A neutral vacancy on the Pd sublattice in VPdS₂ (space group P6̄m2) (simulation box of 36 atoms) was studied in DFT (PBEsol), where its DOS within ~0.4 eV of EF equals 0.597 states/eV per atom.

Within r²SCAN+SOC, CaAg₅In (space group I4̄m2) is found to have a DOS within ~0.4 eV of EF of 0.365 states/eV per atom.

A neutral vacancy on the As sublattice (3-fold site) in Ba₂Pd₃As₃ (space group Immm) (simulation box of 32 atoms) was studied in DFT (r2SCAN), where its DOS within ~0.4 eV of EF equals 0.349 states/eV per atom.

Within r²SCAN+SOC, a neutral vacancy on the Li sublattice in layered LiMoO₂ (space group R3̄m) (simulation box of 28 atoms) (remark: doubtful: a reported test of magnetic order or of stability may not show what is said of it) is found to have a DOS within ~0.4 eV of EF of 0.335 states/eV per atom.

Within rVV10, TaSn2PtSe8 (space group P3m1) is found to have a DOS within ~0.4 eV of EF of 0.288 states/eV per atom, a VRH shear modulus G of 20.63 GPa, a Young's modulus (Voigt–Reuss–Hill average) of 52.74 GPa, a single-crystal elastic constant C11 of 111.5 GPa, a single-crystal elastic constant C12 of 34.42 GPa and a single-crystal elastic constant C13 of 20.58 GPa.

Ga substituting for In in ZrRhNiIn (space group F-43m) (1 in 8) was studied in r²SCAN+rVV10, where its DOS within ~0.4 eV of EF equals 0.743 states/eV per atom.

Within hybrid DFT (HSE06), a neutral Pt vacancy in PtSTe (space group P21/m) (24-atom cell) is found to have a DOS within ~0.4 eV of EF of 0.236 states/eV per atom.

YNi₄Sn₆ (space group I4̄2m) was studied in hybrid DFT (HSE06), where its DOS within ~0.4 eV of EF equals 0.396 states/eV per atom.

Within hybrid DFT (HSE06), Pt₆Cu₅Al (space group Cmmm) is found to have a DOS within ~0.4 eV of EF of 0.327 states/eV per atom.

Bi on the Cu site in orthorhombic La₂CuO₄ (1/4 substitution) was studied in DFT (PBEsol), where its DOS within ~0.4 eV of EF equals 0.146 states/eV per atom.

Within optB88-vdW, La₄Zn₃Si₅ (space group P6̄m2) is found to have a DOS within ~0.4 eV of EF of 0.447 states/eV per atom.

A neutral vacancy on the Zr sublattice (site 3 of 3) in YZr₅N₆ (space group C2/m) (simulation box of 36 atoms) was studied in DFT (PBEsol), where its DOS within ~0.4 eV of EF equals 0.248 states/eV per atom.

Neutral antisite Ti on the Te sublattice (site 3 of 3) in TiPt₂Se₃Te₃ (space group P3m1) (simulation box of 36 atoms) was studied in r²SCAN+D3(BJ)-ATM, where its DOS within ~0.4 eV of EF equals 0.439 states/eV per atom, its spin polarization near EF equals 27.59 %, its total spin moment ms of the cell equals 0.899 μ_B and its highest spin moment of any atom equals 0.300 μ_B.

Within SG4, Ir on the Pt site (4-fold site) in Ca₂Pt₃AlSi₄ (space group C222) (1/9 substitution) is found to have a DOS within ~0.4 eV of EF of 0.385 states/eV per atom.

Pb substituting for Au in CuAuO2 (space group I4122) (1 in 8) was studied in MS-B86bl, where its DOS within ~0.4 eV of EF equals 0.432 states/eV per atom.

C on the N site in Al₄NPAs₂ (space group Pmm2) (1/4 substitution) was studied in hybrid DFT (HSE06), where its DOS within ~0.4 eV of EF equals 0.133 states/eV per atom.

AlB2-type MnB₂ was studied in hybrid DFT (HSE06) (remark: not the ground state), where its DOS within ~0.4 eV of EF equals 0.307 states/eV per atom, its spin polarization near EF equals 54.54 % and its highest spin moment of any atom equals 3.414 μ_B. When it is measured, the ordered moment is 2.6 μB (for Mn, by neutron diffraction).

A neutral vacancy on the Al sublattice in V₇Al (space group Cmmm) (simulation box of 32 atoms) was studied in hybrid DFT (HSE06), where its DOS within ~0.4 eV of EF equals 0.837 states/eV per atom.

TaNb₆MoC₄ (space group P3m1) was studied in HSE12s, where its DOS within ~0.4 eV of EF equals 0.296 states/eV per atom.

Within optB88-vdW, Cu on the Fe site in W₂FeB₂ (space group P4/mbm) (1/6 substitution) is found to have a DOS within ~0.4 eV of EF of 0.529 states/eV per atom, a spin polarization near EF of -26.13 %, a total spin moment ms of the cell of 8.199 μ_B and a highest spin moment of any atom of 1.581 μ_B.

Mg₃Au₂Zn₂ (space group Cmmm) was studied in hybrid DFT (HSE06) (remark: doubtful), where its DOS within ~0.4 eV of EF equals 0.230 states/eV per atom.

Pd on the Ni site in Mo₇Ni (space group Im3̄m) (1/4 substitution) was studied in DFT (r2SCAN), where its DOS within ~0.4 eV of EF equals 0.841 states/eV per atom.

Within DFT (r2SCAN), Fe₅Al₂Si (space group Fmmm) is found to have a DOS within ~0.4 eV of EF of 0.528 states/eV per atom and a highest spin moment of any atom of 2.469 μ_B.

A two-dimensional structure of VTaCSe₂ was studied in DFT (PBEsol), where its DOS within ~0.4 eV of EF equals 0.265 states/eV per atom.